monoclinic SnBi2As2S7 (space group No. 8)
functional: LC-ωPBE
remark: doubtful: the k-mesh, or the interpolation on it, may be too coarse
theoretical band gap: 3.7 eV

rhombohedral Mg2Sc3MnS8 (space group No. 166), sodium-for-magnesium substitution, 1 in 4
functional: r2SCAN meta-GGA
substitution energy: 1.5 eV

tetragonal Ga2S2Te (space group No. 109), arsenic-for-gallium substitution, 1 in 12
functional: HSE06 hybrid DFT
lattice constant a: 7.158 Å
lattice constant c: 10.70 Å
mean distance from the doped site to its 4 nearest neighbours: 2.583 Å
change in volume per atom: 3.779 %

zinc-blende BeSe (space group No. 216), tin-for-selenium substitution, 1 in 27
functional: HISS
theoretical widest gap near the Fermi level: 1.105 eV
theoretical gap between filled and empty levels: 0.000 eV
net spin moment of the cell: 2 μB
largest spin moment on one atom: 0.368 μB
observed: undoped BeSe (F-43m): band gap 4.2 eV

CrRh8, (100) surface slab, about 8 Å thick ({110} on the underlying cubic axes), with Au for the outermost Rh
functional: TM
theoretical band gap: 0.0 eV

monoclinic As2Te3, rhodium-for-tellurium substitution (site 2 of 3), 1 in 18
functional: rVV10
lattice constant a: 13.67 Å
lattice constant b: 4.121 Å
lattice constant c: 10.54 Å
mean distance from the doped site to its 5 nearest neighbours: 2.629 Å
change in volume per atom: -4.035 %

monoclinic Ca2CdI6 (space group No. 12), nanosheet, 3 layers
functional: r2SCAN+D3(BJ)-ATM
cleavage energy: 0.2 J/m²

cubic MnAu2Zn (110) (space group No. 225), 4.4 Å film
functional: WC
net moment: 1.1 μB per atom

T′-La2CuO4 (space group I4/mmm), Ta substituting for La, 1 in 10
functional: DFT (PBEsol)
density of states within about 0.4 eV of the Fermi level: 0.091 states/eV per atom

tetragonal Rb2VF4 (space group No. 139), neutral fluorine-site vacancy (next to 1 V), 28-atom cell
functional: DFT-LDA
net spin moment of the cell: 0.989 μB
largest spin moment on one atom: 3.097 μB

AgAlO2 (space group P63/mmc), V substituting for Al, 1 in 8
functional: HSE06 hybrid DFT
theoretical gap between filled and empty levels: 2.200 eV
net spin moment of the cell: 2 μB
largest spin moment on one atom: 1.855 μB

orthorhombic MgB2C2 (001) (space group No. 58), 6.9 Å film
functional: mBEEF
remark: doubtful: it includes the strain energy of another functional's geometry
surface energy: 2.6 J/m²

orthorhombic CdCl2 (space group No. 43)
functional: PET-MAD-S 1.6 (machine-learned potential)
remark: doubtful: it relaxed to a cell whose proportions differ from the given one's by over 8%
volume: 29 Å³ per atom
observed: CdCl2 (R-3m): volume 24.94 Å³/atom (diffraction)

tetragonal Ta5W4Zn (101) (space group No. 123), 6.3 Å film
functional: r2SCAN+SOC
density of states within about 0.2 eV of the Fermi level: 0.784 states/eV per atom

orthorhombic Ga5AlN6 (space group No. 25), neutral nitrogen-site vacancy (site 4 of 4), 48-atom cell, from the pure elements
functional: SevenNet-l3i5+D3(BJ) (machine-learned potential)
defect formation energy: 4.5 eV

orthorhombic Mo4C3Si (space group No. 25), gallium-for-silicon substitution, 1 in 4
functional: r2SCAN+SOC
density of states within about 0.4 eV of the Fermi level: 0.380 states/eV per atom

orthorhombic FeNi5 (010) (space group No. 65), 10.4 Å film
functional: HSE06 hybrid DFT
remark: doubtful: it includes the strain energy of another functional's geometry
surface energy: 2.4 J/m²

tetragonal Pd4Ni (space group No. 139)
functional: r2SCAN meta-GGA
volume: 14 Å³ per atom

orthorhombic Li2SOH2 (space group No. 31)
functional: HSE06 hybrid DFT
energy of formation: -1.2 eV per atom

trigonal RuCoCu2Al6 (space group No. 156), neutral copper-site vacancy (next to 8 Al and 3 Co), 30-atom cell
functional: r2SCAN meta-GGA
density of states within about 0.4 eV of the Fermi level: 0.362 states/eV per atom

trigonal ZrP2O6F2 (space group No. 164), nanosheet, 2 layers
functional: vdW-DF2
electron affinity: 4.5 eV

monoclinic TiNb2C2 (space group No. 15), zirconium-for-titanium substitution, 1 in 6
functional: r2SCAN+SOC
density of states within about 0.4 eV of the Fermi level: 0.486 states/eV per atom

tetragonal Ta3Mo5 (100) (space group No. 107), 11.2 Å film
functional: DFT-LDA
work function: 4.4 eV

Pt2Cu3Al2 (space group R3m), (11-20) surface, 6.9 Å film
functional: r2SCAN meta-GGA
density of states within about 0.2 eV of the Fermi level: 0.474 states/eV per atom